Simulation summary

Experimentally, Co2(TeO3)F2 (Pnma) has a volume of 12.46 Å³/atom (293 K, diffraction). We ran r²SCAN+U on Co2(TeO3)F2 [Pnma] and found that its mean atomic volume is 12.6 Å³/atom.